Q: What does r²SCAN give for ThZr5Ni2 in Amm2?
A: The cell volume per atom is 21 Å³ per atom.

Task: estimate the r2SCAN+rVV10 result for CoCu2GeAs3 in P-1.
Answer: cell volume per atom 16 Å³ per atom

Q: What does r²SCAN give for ZrNb3Mn8 in P-4m2?
A: The cell volume per atom is 15 Å³ per atom.

Task: estimate the r²SCAN result for Ca3ScAlSb4 in Cmc2_1.
Answer: cell volume per atom 29 Å³ per atom

Task: estimate the r2SCAN+rVV10 result for CoAu2Mo2Te5 in P2_1/m.
Answer: cell volume per atom 23 Å³ per atom

Task: estimate the r²SCAN result for Ti11CrGa6 in P-31m.
Answer: cell volume per atom 16 Å³ per atom

Q: What does r2SCAN+U give for BaLaAgFeO5 in P4/nmm?
A: The cell volume per atom is 14 Å³ per atom.

Q: What does r2SCAN+U give for ErNi2ScO5 in P-1?
A: The cell volume per atom is 11 Å³ per atom.

Q: What does r²SCAN give for Ba3SnO5 in Pnma (NSP calculation)?
A: The cell volume per atom is 19 Å³ per atom.

Q: What does r²SCAN give for Mg14AlCr3O6(CO3)14 in R3?
A: The cell volume per atom is 9 Å³ per atom.

Q: What does r²SCAN give for Ag2HfO3 in P6_3cm?
A: The cell volume per atom is 15 Å³ per atom.

Q: What does r2SCAN+rVV10 give for NaHgAs in P-62m?
A: The cell volume per atom is 22 Å³ per atom.

Q: What does r2SCAN+rVV10 give for MgZnS2 in P21/c?
A: The cell volume per atom is 21 Å³ per atom.

Task: estimate the r2SCAN+rVV10 result for Zn2Al2PN5 in Cc.
Answer: cell volume per atom 10 Å³ per atom

Task: estimate the r²SCAN result for BaAuInO4 in P-4.
Answer: cell volume per atom 16 Å³ per atom

Q: What does r2SCAN+rVV10 give for CTeO5 in P4/nmm?
A: The cell volume per atom is 14 Å³ per atom.

Q: What does r2SCAN+rVV10 give for ScMoSbO6 in P-6m2?
A: The cell volume per atom is 16 Å³ per atom.

Task: estimate the r²SCAN result for HfMo2O6 in P2_1/c.
Answer: cell volume per atom 11 Å³ per atom

When SbAs (R-3m) is measured, the volume is 25.35 Å³/atom (diffraction).
Task: estimate the r2SCAN+rVV10 result for SbAs in P2/m.
Answer: cell volume per atom 27 Å³ per atom

Task: estimate the r2SCAN+rVV10 result for Ge2MoO7 in P2_1/c.
Answer: cell volume per atom 10 Å³ per atom

Q: What does r2SCAN+rVV10 give for LaAl3Te6 in P4/ncc?
A: The cell volume per atom is 33 Å³ per atom.

Task: estimate the r²SCAN result for MnPdPt in Pm.
Answer: cell volume per atom 15 Å³ per atom

Q: What does r²SCAN give for Pd2HfO5 in P2/m?
A: The cell volume per atom is 12 Å³ per atom.

Task: estimate the r2SCAN+U+rVV10 result for Cr2GeO5 in P-1.
Answer: cell volume per atom 10 Å³ per atom

Q: What does r²SCAN give for Ca3Ag4Si3 in Cm?
A: The cell volume per atom is 20 Å³ per atom.

Q: What does r²SCAN give for MoIrAl3 in Pm-3m?
A: The cell volume per atom is 15 Å³ per atom.

Q: What does r2SCAN+U give for CaMnTc2O6 in P4_2/nmc?
A: The cell volume per atom is 11 Å³ per atom.

Task: estimate the r2SCAN+rVV10 result for Hg3Bi2P4 in Pm.
Answer: cell volume per atom 25 Å³ per atom

Task: estimate the r²SCAN result for Cr4InGaC2 in P-6m2.
Answer: cell volume per atom 13 Å³ per atom

Q: What does r²SCAN give for Co2Sn2Ge in P6/mmm (NSP calculation)?
A: The cell volume per atom is 19 Å³ per atom.

Task: estimate the r2SCAN+rVV10 result for CoGa2VTe6 in P2/m.
Answer: cell volume per atom 26 Å³ per atom

Task: estimate the r²SCAN result for Zn3AlCrN4 in Pmn2_1.
Answer: cell volume per atom 12 Å³ per atom